First-principles data

Formula, Symmetry, System, expt., Functional, Remark, Result
rhombohedral NaLaSeTe, No. 160, -, -, DFT-PBE, -, me* 0.60 mₑ
B1 scandium monosulfide, -, -, "band gap 0 eV (a metal, no gap)", optB88-vdW, -, theoretical electronic band gap 0.00 eV
Cd4ZnSe4Te, R3m, -, -, Stillinger-Weber (force field), -, shear modulus (VRH average) 26.44 GPa; modulus of elasticity (Hill average) 67.95 GPa; ν_VRH 0.285; polycrystalline P-wave velocity 3.911 km/s; polycrystalline shear wave velocity 2.144 km/s; Debye temperature from elastic wave velocities 235.3 K
monoclinic Ti7NiSi8, No. 6, "+2.4% (001) biaxial strain, out-of-plane dimension fixed", -, DFT-r2SCAN, -, average DOS within approximately ±0.4 eV of the Fermi level 0.592 states/eV per atom; strain energy 16.39 meV per atom; ⟨σ∥⟩ (tension positive) 7.337 GPa
HfGe2Si3N8, Pm, -, -, HSE06@PBE, -, theoretical lowest direct bandgap 4.031 eV
tetragonal AgCrF3, No. 140, non-spin-polarized, -, PBE+U, doubtful: it includes the strain energy of another functional's geometry, energy referenced to the state obtained from a ferromagnetic (FM) initial guess 4120 meV per Cr atom
cubic Rb2CuSbCl6, No. 225, -, -, DFT-PBEsol, -, mh* (harmonic average over directions) 0.366 mₑ
rhombohedral NaLiTaNbO6, No. 146, (0001)-plane biaxial strain: -1.6%, -, DFT-PBE, -, strain perpendicular to the (0001) plane 1.013 %